DFT results

YbCu3Mn4O12 in Im-3 by r²SCAN+U -> volume 9.5 Å³ per atom
trigonal Mo1 Se1 Te1 in P-3m1 by r²SCAN+rVV10 -> volume 23.1 Å³ per atom
rhombohedral bismuth selenide in R-3m by HSE06+D3 -> volume 27.3 Å³ per atom [measured: volume = 28.38 Å³/atom (diffraction)]
monoclinic Ga4 O8 Ti1 in C2/m by HSE06 -> volume 11.2 Å³ per atom
monoclinic Ba2 N2 O11 Ti6 in Cm by r²SCANh -> volume 12.8 Å³ per atom
monoclinic bismuth nickelate in P2_1/c by r²SCAN+rVV10 -> volume 11.1 Å³ per atom
cubic nickel oxide by HSE06 -> volume 9.1 Å³ per atom [measured: volume = 9.12 Å³/atom (diffraction)]
orthorhombic Ag1 Ga1 Hg2 S4 in Pmn2_1 by HSE06 -> volume 23.9 Å³ per atom
orthorhombic iron diboride in Pnma by r2SCAN -> volume 7.1 Å³ per atom [measured: FeB2 (P6/mmm): volume = 8.12 Å³/atom (diffraction)]
orthorhombic Ag2 Cd1 Ge1 S4 in Pna2_1 by HSE06 -> volume 23.3 Å³ per atom
trigonal Cu1 Mn2 O6 in P-31m by r²SCAN+U -> volume 9.4 Å³ per atom
hexagonal N2 Pb1 Sc3 in P6_3/mmc by r2SCAN -> volume 15.3 Å³ per atom
cuprite cuprous oxide by HSE06 -> volume 13.1 Å³ per atom [measured: volume = 12.96 Å³/atom (diffraction)]
monoclinic In1 Li5 S4 in P2_1/m by r²SCAN+rVV10 -> volume 17.5 Å³ per atom
monoclinic La7 Rh5 in C2/m by r2SCAN -> volume 27.7 Å³ per atom
Zr2ZnIn3 in Cmmm by r²SCAN+rVV10 -> volume 20.6 Å³ per atom
chalcopyrite silver aluminum sulfide by r²SCANh -> volume 21.2 Å³ per atom [measured: volume = 20.80 Å³/atom (diffraction)]
triclinic Cu3 O14 V4 Zn1 in P1 by r²SCAN+U -> volume 13.3 Å³ per atom
orthorhombic C4 Nd2 Ru1 in Ibam by r2SCAN -> volume 15.0 Å³ per atom
trigonal Cu2 Ga1 Sc3 in P-3m1 by r2SCAN -> volume 17.5 Å³ per atom
tetragonal Al4 Mn1 Se8 Zn1 in P-4 by r²SCAN+rVV10 -> volume 24.2 Å³ per atom
monoclinic Ba3 Bi1 Ir1 O9 Ru1 in Cc by r2SCAN -> volume 15.1 Å³ per atom
pilsenite (Bi4Te3) in R-3m by r²SCAN+D4 -> volume 35.0 Å³ per atom [measured: volume = 34.22 Å³/atom (diffraction)]
KCu2TaSe4 in Ama2 by r²SCAN+rVV10 -> volume 25.3 Å³ per atom [measured: volume = 25.52 Å³/atom (diffraction)]
triclinic Ag1 Cu6 Mo5 O24 V1 in P1 by r²SCAN+U -> volume 14.0 Å³ per atom
tetragonal Co4 La8 Sr1 in I4/m by r2SCAN -> volume 31.9 Å³ per atom
hexagonal barium titanate by r2SCAN -> volume 13.2 Å³ per atom [measured: volume = 13.21 Å³/atom (296 K, diffraction)]
monoclinic O6 Pb1 Ti2 in C2/m by r2SCAN -> volume 12.1 Å³ per atom
cubic Mo1 Ta3 in Fm-3m by r2SCAN -> volume 17.3 Å³ per atom
hexagonal As1 N3 Ti4 in P6_3/mmc by r2SCAN -> volume 11.1 Å³ per atom
Mg4Sb2O9 in P-3c1 by HSE06 -> volume 10.7 Å³ per atom
rhombohedral Sb4 Sc5 Se1 in R-3m by r²SCAN+rVV10 -> volume 24.1 Å³ per atom